First-principles data

Calculations on Hg6STe5 (space group P3m1) with Stillinger-Weber (force field) (remark: without LO-TO splitting) yield a top zone-centre optical mode of 310 1/cm.
Calculations on Li2HgSiS3Se (space group Cm) with PBEsol yield a m<sub>e</sub>* of 0.22 m_e.
With r2SCAN, we obtain for AlCuHg<sub>2</sub>Te<sub>4</sub> (space group Pmn2<sub>1</sub>) (-3% strain along [100], no Poisson relaxation) a mean nearest-neighbour (NN) spacing of 2.630 Å, a min. Al–1NN distance of 2.615 Å and a longest Al bond length in the first coordination shell of 2.622 Å.
With SevenNet-0 (machine-learned potential), we obtain for Cs2RuCl2Br4 (space group I4/mmm) (remark: doubtful: it relaxed to a cell whose proportions differ from the given one's by over 8%) a formation energy per atom of -1.2 eV atom⁻¹.
Calculations on 6R-Se<sub>2</sub>Ta (under 4.5 GPa) with rVV10 yield a volume of 21 Å^3/atom. In experiments on Se2Ta (P63/mmc) at ambient pressure, the volume is 21.75 Å³/atom (diffraction).
Calculations on AlC<sub>3</sub>Ti<sub>5</sub>V (space group R3m) with PBEsol yield a net magnetization of 0.0 μB per atom.
Calculations on ordered K<sub>2</sub>CuAs<sub>0.5</sub>Sb<sub>0.5</sub> (space group Amm2) (uniaxial strain ε = -3% along [100]) with PBEsol yield a calculated band gap E<sub>g</sub> of 1.1 eV.
With PET-OMat-S+D3(BJ) (machine-learned potential), we obtain for C<sub>2</sub>N<sub>2</sub> (space group Pbca) ((001)-plane biaxial strain: +1%) a volume of 18 Å^3/atom.
Calculations on Cl<sub>6</sub>Hf<sub>2</sub>Li (space group P-31m) (under 2 GPa) with OFR2 yield an electronic DOS in a window of about ±0.2 eV centered on the Fermi energy of 0.756 states/eV per atom.
Calculations on AgCaCoSi<sub>2</sub> (space group I-4m2) (lattice parameters set to CaCoCuSi<sub>2</sub> values) with r2SCAN yield a bulk elastic modulus of 152 GPa.
Calculations on CdN<sub>6</sub> (space group P2<sub>1</sub>/c) with PET-OMat-S+D3(BJ) (machine-learned potential) yield a volume of 15 Å^3/atom.
With LDA, we obtain for AsNbV<sub>2</sub> (space group Cmcm) an electronic DOS in a window of about ±0.2 eV centered on the Fermi energy of 0.732 states/eV per atom.
Calculations on AlPt<sub>2</sub>SiZn<sub>4</sub> (space group P-6m2) with HSE06 (remark: doubtful: it includes the strain energy of another functional's geometry) yield a formation energy per atom of -0.6 eV atom⁻¹.
With HSE06, we obtain for AgInSe<sub>2</sub> (space group P4<sub>2</sub>/m) (uniaxial strain ε = +0.5% along [100]) a volume of 39 Å^3/atom. Experiment gives unstrained AgInSe2 (I-42d) a volume of 27.00 Å³/atom (diffraction).
With PBEsol, we obtain for Ag<sub>2</sub>Fe<sub>3</sub>Ge (space group R-3m) (remark: not the ground state) a formation energy per atom of 0.2 eV atom⁻¹.
With r2SCAN, we obtain for CsF<sub>6</sub>ScZn (space group P312) a theoretical density of 3.523 g/cm³, a mean nearest-neighbour (NN) spacing of 2.140 Å, a lattice parameter a of 5.501 Å, a c-axis length of 6.423 Å and a mean distance between the zinc site and the 6 closest atoms of 2.044 Å.